## Ca₃CrN₃ in Cmcm
r²SCAN results
calculated band gap: 0.45 eV

## AsCuHfSi in P4/nmm
r²SCAN results
calculated band gap: 0.00 eV

## MnP-type AsRu
r²SCAN results
calculated band gap: 0.00 eV

## Ga₄NbO₈ in C2/m
HSE results
calculated band gap: 1.47 eV

## CoCrO₄ in Cmcm
HSE results
calculated band gap: 2.60 eV

## Li4B2O5 in Pca21
HSE results
calculated band gap: 6.19 eV

## calcite-type FeBO3 in R-3c
HSE results
calculated band gap: 3.69 eV

## Cu2CdSnTeSe3 in Cm
HSEsol results
calculated band gap: 0.62 eV

## CLi₂N₂ in I4/mmm
r2SCAN+rVV10 results
calculated band gap: 3.93 eV

## palmierite-type K₂O₈S₂Sr
HSE results
calculated band gap: 7.92 eV

## BeGeP2 in I-42d
HSE results
calculated band gap: 1.61 eV

## mullite-type Bi₂Ga₄O₉
HSE results
calculated band gap: 4.20 eV
experimental value: band gap = 2.75 eV (powder)

## P₄Se₅ in Pna2₁
DD-RSH-CAM with spin-orbit coupling results
calculated band gap: 2.82 eV

## Ag2CdSiTeS3 in Cm
GW (G0W0 from r2SCAN) results
calculated band gap: 1.71 eV

## Mg₆O₈Si in Fm-3m
an optimally tuned hybrid results
calculated band gap: 8.56 eV

## TbPO4 in P21/c
HSE results
remark: 4f levels left out
calculated band gap: 7.77 eV

## K₂O₉Si₄ in P6₃/m
HSE results
calculated band gap: 6.64 eV

## ZnSb2O5 in Pbca
HSE results
calculated band gap: 2.55 eV

## Hg3BeTe4 in I-42m
HSE results
calculated band gap: 0.87 eV

## AlAs₃Sr₃ in Cmce
HSE results
calculated band gap: 1.60 eV

## InLaZn in P6₃/mmc
r²SCAN results
calculated band gap: 0.00 eV

## As₄Mo₅ in I4/m
r²SCAN results
calculated band gap: 0.00 eV

## AsSb₃Te₃ in P2₁/m
r2SCAN+rVV10 results
calculated band gap: 0.00 eV

## In₇La₃Ni₂ in Cmmm
r²SCAN results
calculated band gap: 0.00 eV